compound, symmetry, system, functional, remark, result, observed
Cu2MgSiS3Te, Cm, -, HISS, -, effective mass of electrons 0.34 m_0, -
B5AlP4As2, P3m1, -, HSE, doubtful: it includes the strain energy of another functional's geometry, enthalpy of formation -0.16 eV atom⁻¹, -
TeSe2, #166, +1% (0001) biaxial strain, r2SCAN+D3(BJ), -, cell volume per atom 28.2 Å^3/atom, -
CsRbN3I, P4212, -, rMS-RPBEl, -, enthalpy of mixing ΔH_mix from the P4/mbm end members Rb2N3I and Cs2N3I 3.955 meV atom⁻¹, -
InGa4P2As3, #160, -, PET-MAD-S 1.6 (machine-learned potential), -, enthalpy of formation -0.44 eV atom⁻¹, -
HfTaNbC2, #44, +1% (001) biaxial strain, GGA-PBEsol, -, min. optical phonon freq. at Γ (imag. as negative) 122.8 cm⁻¹, -
KNa2Au3SbP, #160, -, SOGGA11-X, -, calculated band gap 2.13 eV, -
BiP3O4F4, #1, -, r2SCAN+D4, -, calculated band gap 3.65 eV, -
Cs2K2Cd4AsP3, #8, at 1 gigapascals, r²SCAN, -, min. optical phonon freq. at Γ (imag. as negative) 44.24 cm⁻¹, -
Y4Au3Cd, #123, -, HSE, -, cell volume per atom 23.9 Å^3/atom, -
GaSb (gallium antimonide), -, strained +2.25% in shear between [110] and [001], r²SCAN, -, average nearest-neighbour interatomic distance 2.643 Å; shortest Ga nearest-neighbour distance 2.643 Å; distance from Ga to its farthest first-shell neighbor 2.668 Å, -
CaMgSe2, #12, -, MACE-MPA-0 (machine-learned potential), doubtful: the cell and its end members may not have kept one structure, enthalpy of mixing ΔH_mix from the P63mc end members MgSe and CaSe 46.31 meV atom⁻¹, -
LaGa3Al, #107, -, HSE, -, D(E) averaged from about 0.2 eV below to about 0.2 eV above EF 0.285 states/eV per atom; C11 66.54 GPa; C12 86.67 GPa; C13 53.97 GPa; C33 120.6 GPa; C44 51.35 GPa, -
CdZn3Se4, #115, -0.75% (110) biaxial strain, HSE, without LO-TO splitting, highest-frequency Γ mode without LO–TO splitting 232 cm⁻¹, -
Nb2CN, #194, -, HSE, -, calculated band gap 0.00 eV, -
Sr3Zn2O5, #71, -, HISS, doubtful, reciprocal of the direction-averaged inverse hole effective mass 1.684 m_0, -
HgZn3S2Se2, #35, -, GGA-PBEsol, -, enthalpy of formation -0.59 eV atom⁻¹, -
Mo5Al, Cmmm, on the lattice of Nb5Al, HSE, -, calculated band gap 0.00 eV, -
Ag2PbO2 (silver plumbite), #15, -, r²SCAN, -, min. optical phonon freq. at Γ (imag. as negative) 38.57 cm⁻¹; ε∞ (isotropic average) 6.839; long-wavelength index of refraction (isotropic average) 2.615, -
Nb (niobium), -, -1% (001) biaxial strain, GFN1-xTB (tight binding), -, cell volume per atom 18.9 Å^3/atom, unstrained Nb (Im-3m): volume 18.56 Å³/atom (diffraction)
Mg3CdO2S2, #5, -, DFT-LDA, -, calculated min. direct gap 1.770 eV, -
K2MgGeS4, #121, -, r²SCAN, -, cell volume per atom 23.9 Å^3/atom, -
Cu2MgSiO4, #12, -, HSE, without LO-TO splitting, highest-frequency Γ mode without LO–TO splitting 796 cm⁻¹, -
Zr2V2CN, #10, -, GGA-PBEsol, -, cell volume per atom 13.3 Å^3/atom, -
SrAuSi, #51, -, r²SCAN, -, ħω_p (directional average) 4.340 eV; orientationally averaged ρλ figure of merit 20.10 10⁻¹⁶ Ω m², -
glaserite-type K3YV2O8, -, -, GGA-PBEsol, without LO-TO splitting, highest-frequency Γ mode without LO–TO splitting 953 cm⁻¹, -
Be2PbZnTe4, #156, -, GGA-PBEsol, doubtful: the gap is so narrow that the bands may be inverted, effective mass of electrons 0.49 m_0, -
KSr2AsO, #123, -, DFT-LDA, -, cell volume per atom 23.6 Å^3/atom, -
CaLaIn4, #44, uniaxially strained by -1% along [100], GGA-PBEsol, without LO-TO splitting, highest-frequency Γ mode without LO–TO splitting 164 cm⁻¹, -
HfTaIn4, #123, -, r²SCAN, -, cell volume per atom 22.3 Å^3/atom, -
HfReSi, #189, in the unit cell of TaReSi, GGA-PBEsol, -, electrical resistivity at 300 K 38.4 μΩ-cm, -
Cd2SnPbBi4, #82, -, GGA-PBEsol, -, cell volume per atom 38.2 Å^3/atom, -